Calculated properties

monoclinic Ti₆AlSn (P2₁/m)
functional: DFT-r2SCAN
shear modulus: 51 GPa
modulus of elasticity in tension: 131 GPa

cubic Ga₄Bi₃As (P4̄3m)
functional: r2SCAN+rVV10
shear modulus: 27 GPa
modulus of elasticity in tension: 69 GPa

Sc4GaN3 (P63/mmc)
functional: DFT-r2SCAN
shear modulus: 113 GPa
modulus of elasticity in tension: 271 GPa

orthorhombic CdGaON (Pca2₁)
functional: DFT-r2SCAN
shear modulus: 53 GPa
modulus of elasticity in tension: 143 GPa

orthorhombic Mn₆CoRu (Cmmm)
functional: DFT-r2SCAN
shear modulus: 76 GPa
modulus of elasticity in tension: 188 GPa

HfTaSe4 (C2/m)
functional: r2SCAN+rVV10
shear modulus: 28 GPa
modulus of elasticity in tension: 69 GPa

zinc-blende GaAs (F-43m)
functional: r2SCAN+rVV10
shear modulus: 48 GPa
modulus of elasticity in tension: 118 GPa
lab value: shear modulus 47 GPa (polycrystal, 298 K), Young's modulus 116 GPa

rhombohedral InGeSe (R3̄m)
functional: r2SCAN+rVV10
shear modulus: 20 GPa
modulus of elasticity in tension: 51 GPa

orthorhombic Ir₂HfSi (Pnma)
functional: DFT-r2SCAN
shear modulus: 92 GPa
modulus of elasticity in tension: 247 GPa

tetragonal NaNi₄Zn₈ (I4/mmm)
functional: DFT-r2SCAN
shear modulus: 50 GPa
modulus of elasticity in tension: 130 GPa

orthorhombic ZrRhGe (Pnma)
functional: DFT-r2SCAN
shear modulus: 87 GPa
modulus of elasticity in tension: 224 GPa

orthorhombic SrAl₂S₄ (Cccm)
functional: r2SCAN+rVV10
shear modulus: 27 GPa
modulus of elasticity in tension: 67 GPa

tetragonal Ta₂Ga (P4₂/mnm)
functional: DFT-r2SCAN
shear modulus: 105 GPa
modulus of elasticity in tension: 267 GPa

rhombohedral Zn₂TeSe (R3m)
functional: r2SCAN+rVV10
shear modulus: 27 GPa
modulus of elasticity in tension: 70 GPa

orthorhombic Ti₃Sn
functional: DFT-r2SCAN
shear modulus: 50 GPa
modulus of elasticity in tension: 131 GPa

rhombohedral Sr₃(AsO₄)₂ (R3̄m)
functional: r2SCAN+rVV10
shear modulus: 48 GPa
modulus of elasticity in tension: 124 GPa

thortveitite-type Sc₂Si₂O₇
functional: DFT-r2SCAN
shear modulus: 78 GPa
modulus of elasticity in tension: 204 GPa
lab value: Young's modulus 229 GPa (beta (type C), ceramic, 300 K, nanoindentation)

cubic La₃BiO₆ (Ia3̄)
functional: DFT-r2SCAN
shear modulus: 41 GPa
modulus of elasticity in tension: 110 GPa

orthorhombic BaCdS₂ (Pnma)
functional: r2SCAN+rVV10
shear modulus: 23 GPa
modulus of elasticity in tension: 60 GPa

hexagonal Zr₅Ge₃ (P6₃/mcm)
functional: DFT-r2SCAN
shear modulus: 80 GPa
modulus of elasticity in tension: 200 GPa

orthorhombic ScSe₅ (Cmcm)
functional: DFT-r2SCAN
shear modulus: 8 GPa
modulus of elasticity in tension: 21 GPa

B2 FeCo (Pm-3m)
functional: DFT-r2SCAN
shear modulus: 118 GPa
modulus of elasticity in tension: 297 GPa

orthorhombic Y₅Al₂Bi₂ (Cmce)
functional: DFT-PBEsol
shear modulus: 26 GPa
modulus of elasticity in tension: 68 GPa

rhombohedral Sc₃AlO₆ (R3)
functional: DFT-r2SCAN
shear modulus: 97 GPa
modulus of elasticity in tension: 251 GPa